Computed values

DFT (r2SCAN) predicts that TiSnS4 in Imma (1 + 1 superlattice) has an E_f of -0.9 eV atom⁻¹.

BEEF-vdW gives MoIrCo2 in Ama2, No. 40 (remark: doubtful) an E_f of -0.1 eV atom⁻¹.

HISS gives Gd2VAsO8 in I-4m2 (1 + 1 superlattice) (remark: doubtful) a hole effective mass (harmonic mean over directions) of 4.154 m_e.

DFT (PBEsol) predicts that ordered PdTe0.5Se0.5S in P2_1, No. 4 (2/2 superlattice) has a mass per unit volume of 6.176 g/cm3, an average nearest-neighbor distance of 2.333 angstrom, a lattice constant a of 5.627 angstrom, a cell length b of 7.957 angstrom, a lattice constant c of 5.807 angstrom and a conventional-cell β of 90.24 deg.

DFT (PBEsol) gives Ti2Co3Ir3 in R-3m, No. 166 (2/2 superlattice) a V/N of 13 Å^3/atom.

SCAN predicts that fluorite-type PtAl2 in Fm-3m has a theoretical band gap of 0.0 eV. In experiments on it, the band gap is 0 eV (a metal, no gap).

PET-OMat-S (machine-learned potential) gives MoFePt2 in P4/mmm, No. 123 an E_f of -0.3 eV atom⁻¹.

r2SCAN+rVV10 gives wurtzite ZnS in P6_3mc, No. 186 an electron effective mass of 0.20 m_e. As measured, it has an electron mass of 0.28 m_e (experimental value quoted from Madelung's 1992 compilation).